First-principles data

According to r2SCAN+D3(BJ), a sheet of 10H-lead iodide (space group #156) (1-layer) has a cleavage energy of 0.17 J/m^2. At the PET-OMAD-S (machine-learned potential) level, rhombohedral Y$_2$ScGaN$_4$ (space group #160) shows a Hill-averaged shear modulus G$_H$ of 72.82 GPa, a Young's modulus (Voigt–Reuss–Hill average) of 192.4 GPa, an elastic stiffness c11 of 312.1 GPa, an elastic stiffness c12 of 136.4 GPa, an elastic stiffness c13 of 91.68 GPa and an elastic stiffness c33 of 347.9 GPa. According to GGA-PBE, the point defect V$_{\mathrm{Ba}}$ (q = 0) (site 2 of 2) in monoclinic Ba$_3$P$_4$ (space group #9) (28-atom simulation cell) (remark: doubtful: the moment doesn't fit the electron count, so bands are partly filled on this k-mesh) has a total spin magnetic moment of the cell of 1.466 μ_B and a largest atomic spin magnetic moment of 0.076 μ_B. At the LDA level, a sheet of tetragonal PbSnO$_2$ (space group #129) (1-layer) (remark: doubtful) shows an EA of 3.25 eV. At the TPSS level, a (11$\bar{2}$0)-oriented trigonal Cd$_3$Se$_2$Te surface (space group #156) (8.8 Å thick) (remark: doubtful: it includes the strain energy of another functional's geometry) shows a surface energy of 0.19 J/m^2. At the r²SCAN level, the (11-20) surface of LiCuPb (space group P63/mmc) (9.3 Å film) shows an E$_{vac}$ − E$_F$ of 4.23 eV. According to GGA-PBEsol, the point defect O$_{\mathrm{i}}$ (q = 0) in rhombohedral MgNiO$_2$ (space group #166) (28-atom cell, μ$_i$ = μ$_i$(pure element)) has an energy of formation of 2.06 eV. According to PBE0, a sheet of NbMoReS6 (space group Cm) (3 layers) (remark: doubtful) has an ionisation energy of 5.95 eV. At the LDA level, a (010)-oriented orthorhombic In$_2$GaSb$_3$ surface (space group #44) (20.3 Å thick) (remark: doubtful: the gap is so narrow that the bands may be crossed or inverted) shows a calculated band gap of 0.08 eV. According to GGA-PBEsol, triclinic K$_2$AgAuO$_4$ (space group #2) has a ρ$_{calc}$ of 5.977 g/cc, an average distance from each atom to its closest neighbor of 2.145 angstrom, a cell length a of 3.868 angstrom, a b-axis length of 5.571 angstrom, a c-axis length of 5.846 angstrom and an average distance from Ag to its 4 nearest neighbors of 2.029 angstrom. According to HSE03, a sheet of SnSi$_3$H (outermost H replaced by Cl) has an EA of 4.95 eV. At the GGA-PBE level, a (010)-oriented orthorhombic ZrTiSi$_2$ surface (space group #26) (5.1 Å thick) (remark: doubtful: it includes the strain energy of another functional's geometry) shows a surface energy of 2.22 J/m^2. According to GGA-PBEsol, tungsten (W) has a DOS within ~0.2 eV of E$_F$ of 0.453 states/eV per atom and an average Fermi velocity of 8.196 10⁵ m/s. According to GGA-PBE, a (10$\bar{1}$0) slab of rhombohedral cobalt aluminide (CoAl) (space group #166) (3.9 Å thick) has an E$_{vac}$ − E$_F$ of 4.00 eV. At the HSE06@PBE level, N substituting for O (4-fold site) in monoclinic HfO2 (space group P21/c) (6.25% N) shows a calculated largest energy gap near the Fermi level of 3.399 eV, a calculated highest occupied to lowest unoccupied eigenvalue gap of 1.873 eV, a total spin magnetic moment of the cell of 1 μ_B and a largest atomic spin magnetic moment of 0.227 μ_B. As measured, undoped HfO2 (P21/c) has a band gap of 5.9 eV. According to GGA-PBEsol, the point defect Sb$_{\mathrm{Se}}$ (q = 0) (3-fold site) in a sheet of antimony selenide (Sb$_2$Se$_3$) (supercell size: 35 atoms, chemical potential limit: Se-rich) has an energy of formation of 1.78 eV.